First-principles data

DFT (r2SCAN) predicts that V2Ir3Zn (P4/mmm) has a rigidity modulus of 124 GPa, an E-modulus of 320 GPa, a Poisson coefficient of 0.29, a calculated density of 15 g/cm^3, a bulk modulus (K) of 254 GPa and an elastic anisotropy index Aᵁ of 0.45.

r2SCAN+rVV10 gives Cs2SSiTe2 (C2/m, monoclinic) a rigidity modulus of 5.7 GPa, an E-modulus of 14.8 GPa, a Poisson coefficient of 0.29, a calculated density of 3.96 g/cm^3, a bulk modulus (K) of 11.5 GPa and an elastic anisotropy index Aᵁ of 5.9.

DFT (r2SCAN) gives AlMoV6 (Amm2, orthorhombic) a rigidity modulus of 50.7 GPa, an E-modulus of 140 GPa, a Poisson coefficient of 0.38, a calculated density of 6.49 g/cm^3, a bulk modulus (K) of 192 GPa and an elastic anisotropy index Aᵁ of 0.99.

DFT (r2SCAN) gives Ge3Ir2Y3 (Cmcm, orthorhombic) a rigidity modulus of 56.6 GPa, an E-modulus of 146 GPa, a Poisson coefficient of 0.29, a calculated density of 8.96 g/cm^3, a bulk modulus (K) of 115 GPa and an elastic anisotropy index Aᵁ of 0.06.

r2SCAN+U predicts that GeO5SrV (C2/c, monoclinic) has a rigidity modulus of 40.2 GPa, an E-modulus of 109 GPa, a Poisson coefficient of 0.36, a calculated density of 4.84 g/cm^3, a bulk modulus (K) of 127 GPa and an elastic anisotropy index Aᵁ of 15.

DFT (r2SCAN) predicts that BiMg14Zn (Amm2, orthorhombic) has a rigidity modulus of 18.0 GPa, an E-modulus of 47.3 GPa, a Poisson coefficient of 0.31, a calculated density of 2.84 g/cm^3, a bulk modulus (K) of 41.3 GPa and an elastic anisotropy index Aᵁ of 0.13.

DFT (r2SCAN) gives Al3IrNiPdZr3 (P-6, hexagonal) a rigidity modulus of 68.5 GPa, an E-modulus of 179 GPa, a Poisson coefficient of 0.31, a calculated density of 7.74 g/cm^3, a bulk modulus (K) of 155 GPa and an elastic anisotropy index Aᵁ of 0.90.

DFT (r2SCAN) gives C5NSc12 (C2/m, monoclinic) a rigidity modulus of 39.5 GPa, an E-modulus of 103 GPa, a Poisson coefficient of 0.30, a calculated density of 3.23 g/cm^3, a bulk modulus (K) of 85.2 GPa and an elastic anisotropy index Aᵁ of 5.9.

DFT (r2SCAN) predicts that PdAuSnSb (P3m1) has a rigidity modulus of 27.5 GPa, an E-modulus of 75.5 GPa, a Poisson coefficient of 0.37, a calculated density of 10.4 g/cm^3, a bulk modulus (K) of 99.7 GPa and an elastic anisotropy index Aᵁ of 0.71.

DFT (r2SCAN) gives AgMg2Pd9 (P4/mmm, tetragonal) a rigidity modulus of 43.7 GPa, an E-modulus of 119 GPa, a Poisson coefficient of 0.37, a calculated density of 10.1 g/cm^3, a bulk modulus (K) of 149 GPa and an elastic anisotropy index Aᵁ of 1.5.

DFT (r2SCAN) predicts that TiWAs2 (Imm2) has a rigidity modulus of 97.2 GPa, an E-modulus of 245 GPa, a Poisson coefficient of 0.26, a calculated density of 9.67 g/cm^3, a bulk modulus (K) of 169 GPa and an elastic anisotropy index Aᵁ of 0.53.

DFT (r2SCAN) gives Mg2SeTe (R-3m, rhombohedral) a rigidity modulus of 38.4 GPa, an E-modulus of 94.0 GPa, a Poisson coefficient of 0.22, a calculated density of 4.53 g/cm^3, a bulk modulus (K) of 56.9 GPa and an elastic anisotropy index Aᵁ of 0.01.

DFT (r2SCAN) predicts that Ca2F18Zn7 (P-1, triclinic) has a rigidity modulus of 25.9 GPa, an E-modulus of 68.7 GPa, a Poisson coefficient of 0.33, a calculated density of 4.52 g/cm^3, a bulk modulus (K) of 63.7 GPa and an elastic anisotropy index Aᵁ of 0.71.

DFT (r2SCAN) predicts that Au8Ga (Immm) has a rigidity modulus of 10.5 GPa, an E-modulus of 30.6 GPa, a Poisson coefficient of 0.47, a calculated density of 17.5 g/cm^3, a bulk modulus (K) of 146 GPa and an elastic anisotropy index Aᵁ of 1.6.

DFT (r2SCAN) predicts that AuHoSn (P6_3mc, hexagonal) has a rigidity modulus of 47.5 GPa, an E-modulus of 121 GPa, a Poisson coefficient of 0.27, a calculated density of 11.5 g/cm^3, a bulk modulus (K) of 85.6 GPa and an elastic anisotropy index Aᵁ of 0.26.

DFT (r2SCAN) gives Sc4Ge2N (I4/mmm) a rigidity modulus of 63.4 GPa, an E-modulus of 158 GPa, a Poisson coefficient of 0.25, a calculated density of 4.40 g/cm^3, a bulk modulus (K) of 105 GPa and an elastic anisotropy index Aᵁ of 0.37.

DFT (r2SCAN) gives CuInPdZr (F-43m, cubic) a rigidity modulus of 43.7 GPa, an E-modulus of 119 GPa, a Poisson coefficient of 0.36, a calculated density of 9.12 g/cm^3, a bulk modulus (K) of 141 GPa and an elastic anisotropy index Aᵁ of 2.3.

DFT (r2SCAN) predicts that Nb4AuAl (Cmmm) has a rigidity modulus of 58.9 GPa, an E-modulus of 158 GPa, a Poisson coefficient of 0.34, a calculated density of 9.48 g/cm^3, a bulk modulus (K) of 167 GPa and an elastic anisotropy index Aᵁ of 0.16.

DFT (r2SCAN) predicts that Ag2Zn3 (C2/m, monoclinic) has a rigidity modulus of 26.4 GPa, an E-modulus of 72.9 GPa, a Poisson coefficient of 0.38, a calculated density of 8.99 g/cm^3, a bulk modulus (K) of 104 GPa and an elastic anisotropy index Aᵁ of 13.

r2SCAN+rVV10 gives Cl6IRb (C2/c, monoclinic) a rigidity modulus of 8.4 GPa, an E-modulus of 21.2 GPa, a Poisson coefficient of 0.27, a calculated density of 3.13 g/cm^3, a bulk modulus (K) of 15.1 GPa and an elastic anisotropy index Aᵁ of 0.21.

DFT (r2SCAN) gives Al9Ni4Y11 (Cmmm, orthorhombic) a rigidity modulus of 42.5 GPa, an E-modulus of 107 GPa, a Poisson coefficient of 0.26, a calculated density of 4.67 g/cm^3, a bulk modulus (K) of 73.5 GPa and an elastic anisotropy index Aᵁ of 0.29.

DFT (r2SCAN) predicts that tetragonal trinickel phosphide has a rigidity modulus of 63.1 GPa, an E-modulus of 173 GPa, a Poisson coefficient of 0.37, a calculated density of 8.08 g/cm^3, a bulk modulus (K) of 221 GPa and an elastic anisotropy index Aᵁ of 0.20. Experimentally, it has a density of 7.7 g/cm³ (Fe3P type, 298 K) and a bulk modulus of 195 GPa (schreibersite, 298 K, isothermal, third-order Birch-Murnaghan fit, powder and single-crystal data, synchrotron XRD compression).

r2SCAN+U gives vanadium(IV) oxide (P2_1/c, monoclinic) a rigidity modulus of 92.1 GPa, an E-modulus of 239 GPa, a Poisson coefficient of 0.30, a calculated density of 4.46 g/cm^3, a bulk modulus (K) of 196 GPa and an elastic anisotropy index Aᵁ of 0.19. Experimentally, VO2 (monoclinic M1, P21/c) has a bulk modulus of 194 GPa (single crystal, 300 K, single-crystal XRD equation of state). Experimentally, VO2 (tetragonal, P42/mnm) has a density of 4.65 g/cm³ (theoretical density).

DFT (r2SCAN) gives MgPd2Sr (R-3m, rhombohedral) a rigidity modulus of 24.5 GPa, an E-modulus of 62.6 GPa, a Poisson coefficient of 0.28, a calculated density of 5.82 g/cm^3, a bulk modulus (K) of 45.9 GPa and an elastic anisotropy index Aᵁ of 0.40.